DFT results

When B2 AuLu(110) (Pm-3m, #221) (slab thickness = 5.0 Å) is calculated with AM05, the calculated band gap is 0.00 eV. In the lab, bulk AuLu (CsCl type, Pm-3m) shows a band gap of 0 eV (a metal, no gap).
We ran HSE06@PBE on CaBa2B2O6(100) (C2/m, #12) (slab thickness = 12.6 Å) and found that its electron affinity is 0.83 eV.
We ran PBE+D3(BJ) on ordered In0.5Ga0.5S0.5Se0.5 (R3m, #160) (remark: without LO-TO splitting) and found that its highest zone-center phonon is 297 cm-1.
We ran PBEsol on a (001) slab of GeO2 (thickness ≈ 7 Å, W substituted for the outermost Ge) and found that its mean distance to the nearest neighbour is 1.888 Å, its height between the outermost atoms is 6.047 Å and its distance from a replaced site to the nearest atom of the rest of the film is 1.860 Å.
We ran PBEsol on a neutral Ti vacancy (next to 3 C and 3 N) in Hf2Ti2CN3 (R3m) (32-atom cell) and found that its density of states within about 0.4 eV of the Fermi level is 0.300 states/eV per atom.
When a Cu substitutional on Ni (Cu_{Ni}) (site 2 of 3) in NiFeB (Amm2, #38) (1 out of 8) is calculated with r2SCAN, the density of states within about 0.4 eV of the Fermi level is 0.558 states/eV per atom, the spin polarisation near the Fermi level is -51.28 %, the net spin moment of the cell is 20.59 μB and the largest spin moment on one atom is 2.578 μB.
We ran PBEsol on Ru4HfSrSi4(010) (C2/m, #12) (slab thickness = 4.1 Å) and found that its work function is 4.24 eV.
When a neutral Mo-on-Si antisite defect (Mo_{Si}) (site 3 of 5) in MoW2GeSi5 (I4mm, #107) (supercell of 36 atoms) is calculated with PBEsol, the density of states within about 0.4 eV of the Fermi level is 0.281 states/eV per atom.
When Al2GeSiO7(010) (Cm, #8) (slab thickness = 3.9 Å) is calculated with SCAN, the electron affinity is 4.25 eV.
When a Ga substitutional on Si (Ga_{Si}) (next to 4 Co) in NiCo3Si8 (Pmmm, #47) (1 out of 16) is calculated with LDA, the density of states within about 0.4 eV of the Fermi level is 0.312 states/eV per atom.
When a neutral missing O atom (V_{O}) (6-fold site) in hexagonal La2O3 (P-3m1, #164) (in the lanthanum-rich limit, using a cell of 30 atoms) is calculated with PET-OMat-S+D3(BJ) (machine-learned potential), the formation energy is 0.69 eV.
When Zr2W3Si4 (C2/m, #12) is calculated with MACE-MPA-0 (machine-learned potential), the volume is 15.8 Å³/atom.
We ran PBEsol+D3(BJ) on LaRbF4(11-20) (R-3m, #166) (slab thickness = 6.2 Å) and found that its electron affinity is 0.69 eV.
We ran PBEsol+D3(BJ) on ordered In0.25Ga0.75P0.75As0.25 (P1, #1) and found that its electron effective mass is 0.07 m_e.
When ScHfB4 (Immm, #71) is calculated with SevenNet-0 (machine-learned potential), the volume is 10.0 Å³/atom.
When SnHfCd2O6 (R3, #146) is calculated with MACE-MPA-0 (machine-learned potential), the formation energy is -2.12 eV/atom.
When a F substitutional on H (F_{H}) (6-fold site) in ordered Hf0.5Zr0.5H2 (C2/m, #12) (with 6.25% fluorine) is calculated with PBE, the density of states within about 0.4 eV of the Fermi level is 0.301 states/eV per atom.
When MgGeN2(11-20) (P3m1, #156) (slab thickness = 9.7 Å) is calculated with HSE06, the calculated smallest direct gap is 1.905 eV. In the lab, MgGeN2 (Pna21) shows a band gap of 4.28 eV (film, optical transmittance).
We ran r2SCAN on a Ge substitutional on Si (Ge_{Si}) in Mn5Si3-type Y5Si3 (1 out of 12) and found that its density of states within about 0.4 eV of the Fermi level is 0.550 states/eV per atom.
We ran PBEsol on a Ge substitutional on Si (Ge_{Si}) in NiCoSi4 (P4/mmm, #123) (with 12.5% germanium) and found that its lattice constant a is 3.793 Å, its lattice constant c is 5.389 Å, its mean distance from the doped site to its 10 nearest neighbours is 2.558 Å and its change in volume per atom is 2.135 %.
We ran PBEsol+D3(BJ) on LiOH (P4/nmm, #129) and found that its calculated smallest direct gap is 4.334 eV.
We ran LDA on a two-dimensional (2D) nanosheet of ZrSe3 (P2_1/m, #11) (1 ML) and found that its electron affinity is 5.32 eV.
We ran r2SCAN+rVV10 on a neutral missing Se atom (V_{Se}) (site 3 of 3) in ordered Sb2S0.5Se1.5Te (P1, #1) (30-atom supercell, elemental reference states) (remark: doubtful: it includes the strain energy of another functional's geometry) and found that its formation energy is 1.55 eV.
We ran PBE on Al2CuSiN4(11-20) (P-6m2, #187) (slab thickness = 6.3 Å) and found that its electron affinity is 4.76 eV.
We ran PBE on InCuSSe(010) (Cc, #9) (slab thickness = 12.1 Å) and found that its mean distance to the nearest neighbour is 2.376 Å, its distance between the film's outermost nuclei is 10.47 Å and its shortest distance between two atoms is 2.225 Å.
We ran PBEsol on a Cs substitutional on Ba (Cs_{Ba}) in fluorite-type BaF2 (with 25% cesium) and found that its calculated widest gap near the Fermi level is 6.360 eV and its calculated gap between filled and empty levels is 0.000 eV. Experiment gives undoped BaF2 (cubic fluorite, Fm-3m) a band gap of 11.0 eV.
We ran PBEsol on F substituting for O (3-fold site) in SnSiO4 (Cmmm) (1 in 16) (remark: doubtful) and found that its substitution energy is 1.50 eV.
When GaIn2Sc2Y2N7 (Imm2, #44) is calculated with PET-OMat-S (machine-learned potential), the volume is 12.7 Å³/atom.
When WNbSi4(100) (C2/m, #12) (slab thickness = 4.0 Å) is calculated with PBE, the density of states within about 0.2 eV of the Fermi level is 0.854 states/eV per atom.
We ran r2SCAN on a W substitutional on vanadium (W_{V}) (next to 4 C and 2 N) in V2CN (P4/mmm, #123) (1 out of 16) (remark: doubtful) and found that its substitution energy is 1.81 eV.
When Ta2WN3 (P-62m) is calculated with PET-MAD-S 1.6 (machine-learned potential), the elastic constant C44 is 174.4 GPa.
We ran PBEsol+D3 on SbI3Cl3F5 (P1, #1) (remark: doubtful) and found that its electron effective mass is 2.87 m_e.